DFT results

We ran r²SCAN on wurtzite gallium mononitride (space group No. 186) ((0001) in-plane biaxial strain of +4.5%, no out-of-plane cell relaxation) and found that its strain energy per atom is 63.92 meV/atom and its direction-averaged in-plane stress σip (positive for tension) is 18.02 GPa. Experimentally, Se (P21/c) has a volume of 29.81 Å³/atom (299 K, diffraction). When Se (space group Pbam) is calculated with PBE+D3(BJ), the atomic volume is 23.1 Å³ per atom. In the lab, CuAlO2 (R-3m) shows a volume of 10.04 Å³/atom (diffraction). When 3R-copper aluminum dioxide is calculated with SevenNet-0 (machine-learned potential), the atomic volume is 10.2 Å³ per atom. We ran PBEsol on MgFeCr4O8 (space group Imm2) (+1.5% uniaxial strain along [100]) and found that its max. atomic spin moment ms is 3.140 μB. We ran r²SCAN on CuAlTi2O6 (space group No. 146) (remark: doubtful) and found that its average high-frequency dielectric constant is 8.158 and its polarization-averaged long-wavelength refractive index is 2.856. We ran r²SCAN on In2GaN3 (space group No. 156) and found that its Debye temperature from elastic wave velocities is 428.1 K. We ran LDA on PbSi7 (space group No. 38) and found that its lowest zone-centre optic mode frequency (negative when imaginary) is 48.59 cm-1. We ran GLLB-SC on ScNaF4 (space group No. 166) (+2.4% uniaxial strain parallel to [0001]) (remark: doubtful) and found that its direction-averaged hole mass mh (harmonic mean) is 3.672 m_e. We ran PBE on Pb2SnSe3 (space group No. 164) and found that its crystallographic density Dx is 7.270 g cm⁻³, its mean NN distance is 3.072 Å, its unit-cell parameter a is 4.360 Å, its unit cell dimension c is 10.69 Å and its average distance from the Se site to its 6 nearest neighbors is 3.084 Å. We ran LDA on 2H-Si0.5Ge0.5 and found that its calculated direct gap Eg,dir is 0.403 eV. We ran LDA on PbGe3S2Se2 (space group No. 44) and found that its direction-averaged hole mass mh (harmonic mean) is 0.160 m_e. We ran r²SCAN on hafnium(IV) selenide (space group No. 14) (ε_biax = +2% in the (100) plane) (remark: without LO-TO splitting) and found that its highest Γ-point phonon frequency is 237 cm-1. When CuCr2S2Te2 (space group Cm) (-2.25% biaxial strain in the (100) plane, other dimensions held) is calculated with MACE-MPA-0 (machine-learned potential), the strain energy per atom is 10.04 meV/atom and the direction-averaged in-plane stress σip (positive for tension) is -3.554 GPa. Experimentally, BaGaGeH (P3m1) has a = 4.334, c = 5.189 Å (diffraction). We ran PBE on BaGaGeH (space group No. 156) and found that its unit-cell parameter a is 4.374 Å, its unit cell dimension c is 5.231 Å and its crystallographic density Dx is 5.378 g cm⁻³. We ran PBEsol on ordered Cd0.25Mg0.75O (space group No. 115) and found that its conduction-band effective mass is 0.30 m_e. We ran MACE-MPA-0 (machine-learned potential) on MnCo5Pd2 (space group P3m1) and found that its G_VRH is 62.08 GPa, its polycrystalline Young's modulus (Hill) is 164.5 GPa, its c11 is 250.2 GPa, its c12 is 115.5 GPa, its c13 is 95.71 GPa and its c33 is 294.5 GPa.